Calculated properties

We ran revTPSS on Cu2CsCl3 [#63] (remark: doubtful: it includes the strain energy of another functional's geometry) and found that its ΔHf is -0.90 eV atom⁻¹.
We ran LDA on RbBr (rubidium bromide) [#221] (+1% isotropic strain within the (001) plane) and found that its strain energy is 0.955 meV atom⁻¹ and its mean biaxial stress (tension positive) is 0.487 GPa.
When MoTiSnTe6 [#8] is calculated with LDA, the ΔHf is -0.30 eV atom⁻¹.
We ran GGA-PBE on AlGaP2 [#160] (with the lattice vectors of InAlP2) (remark: without LO-TO splitting) and found that its maximum zone-center phonon frequency (no LO-TO splitting) is 366 1/cm.
We ran r²SCAN on a two-dimensional structure of ReMo2S3Se3 (+0.75% in-plane biaxial strain) (remark: doubtful: the average over energy may be far from the value at the Fermi level itself, and can even change the other way) and found that its N(E) within ~0.2 eV of EF is 0.397 states/eV per atom.
When Cd2STe [P3m1] (+3% biaxial strain in the (0001) plane) is calculated with GGA-PBEsol, the wavenumber of the lowest-lying optical phonon at the Brillouin zone centre (negative if imaginary) is 31.86 1/cm.
We ran GGA-PBEsol on AlSb [F-43m] and found that its bulk modulus is 50 GPa. In experiments on it, the bulk modulus is 59.2 GPa (298 K, adiabatic).
When In2GaAs3 [#63] is calculated with GGA-PBEsol, the N(E) within ~0.4 eV of EF is 0.488 states/eV per atom.
We ran GGA-PBEsol on PtTi3Si4 [#11] (-1.2% axial strain in the [100] direction) and found that its calculated Eg is 0.00 eV.
When Cd2SSe [#156] is calculated with HSE, the calculated Eg is 1.76 eV.
We ran LDA on rock salt cesium fluoride [#225] and found that its polycrystalline Poisson's ratio ν (Hill average) is 0.341, its vL (polycrystal) is 3.116 km s⁻¹, its isotropic aggregate VS is 1.530 km s⁻¹ and its θD from elastic constants is 176.0 K. In the lab, CsF (Fm-3m) shows a Poisson's ratio of 0.318 (Voigt-Reuss-Hill average of Haussühl's measured elastic constants) and a Debye temperature of 245 K (from measurements near half the Debye temperature).
We ran r²SCAN on Nb2OC [#44] (remark: doubtful: it includes the strain energy of another functional's geometry) and found that its ΔHf is -1.27 eV atom⁻¹.
We ran MACE-MPA-0 (machine-learned potential) on NbScS4 [#82] and found that its wavenumber of the lowest-lying optical phonon at the Brillouin zone centre (negative if imaginary) is 73.79 1/cm.
We ran PET-OMat-S (machine-learned potential) on Ni4GeSi3 [#146] and found that its elastic modulus C44 is 24.61 GPa.
We ran r²SCAN on a two-dimensional structure of WSSe (uniaxial strain εxx = +0.75%, x ∥ shortest lattice vector) (remark: doubtful) and found that its ionisation energy is 5.26 eV.
We ran PET-OMat-S (machine-learned potential) on Co6WAl [#187] (remark: without LO-TO splitting) and found that its maximum zone-center phonon frequency (no LO-TO splitting) is 348 1/cm.
We ran GGA-PBEsol on SnSi2Ge3 [#156] and found that its N(E) within ~0.2 eV of EF is 0.052 states/eV per atom.
When Nb2TiHf3N6 [#164] (+1.5% isotropic strain within the (0001) plane) is calculated with PET-OMat-S (machine-learned potential), the volume is 11.3 A^3/atom.
When NdCsTe2 [#166] is calculated with GGA-PBEsol, the ΔHf is -1.34 eV atom⁻¹.
When CuNi6Co [#123] is calculated with EAM (force field), the volume is 11.0 A^3/atom.
We ran LDA on SiCO4 [#65] (under 10 GPa) (remark: doubtful) and found that its c is 2.454 Å, its mean NN distance is 1.634 Å, its min. O–1NN distance is 1.598 Å, its longest O–neighbour distance in the first coordination sphere is 1.701 Å and its (V − V0)/V0 is -5.925 %.
We ran PET-OMat-S (machine-learned potential) on Li2TeO3 [Cc] and found that its volume is 13.0 A^3/atom. Measurements on Li2TeO3 (C2/m) find a volume of 27.53 Å³/atom (diffraction).
We ran SevenNet-l3i5 (machine-learned potential) on Ga3In2P5 [#5] and found that its ΔHf is -0.34 eV atom⁻¹.
When ScAlN2 [Cm] (-1.5% biaxial strain in the (010) plane) is calculated with GGA-PBE, the harmonic mean of the directional hole effective masses is 2.912 m₀, the strain energy is 4.418 meV atom⁻¹ and the mean biaxial stress (tension positive) is -3.595 GPa.
We ran r²SCAN on In4Sb3I3 [#10] and found that its Fermi-level density of states is 0.304 states/eV per atom.
We ran GGA-PBEsol on Ga2In2SSe3 [#156] (-3% axial strain in the [11-20] direction) (remark: doubtful: it includes the strain energy of another functional's geometry) and found that its strain energy is 3.216 meV atom⁻¹.
We ran r²SCAN on AlB2-type magnesium diboride [#191] and found that its ΔHf is -0.18 eV atom⁻¹. As measured, MgB2 (P6/mmm) has a formation enthalpy of -51.5 kJ/mol (calorimetry).
We ran GGA-PBEsol on WVN2 [#25] (remark: without LO-TO splitting) and found that its maximum zone-center phonon frequency (no LO-TO splitting) is 650 1/cm.
We ran PBE+D3 on BrF3 (bromine trifluoride) [#36] (ε_biax = +1% in the (001) plane, all other strains zero) and found that its harmonic mean of the directional hole effective masses is 2.161 m₀.
We ran HSE06@PBE on GeSiO4 [#5] (-1.2% axial strain in the [100] direction) and found that its calculated Eg is 5.86 eV.
When AlBN2 [#164] (under 6 GPa) is calculated with revPBE+D3(BJ), the harmonic mean of the directional hole effective masses is 2.246 m₀.
When cubic tungsten trioxide is calculated with HSE06@PBE, the calculated Eg is 2.13 eV. In the lab, WO3 (P21/c) shows a band gap of 2.8 eV (n-type).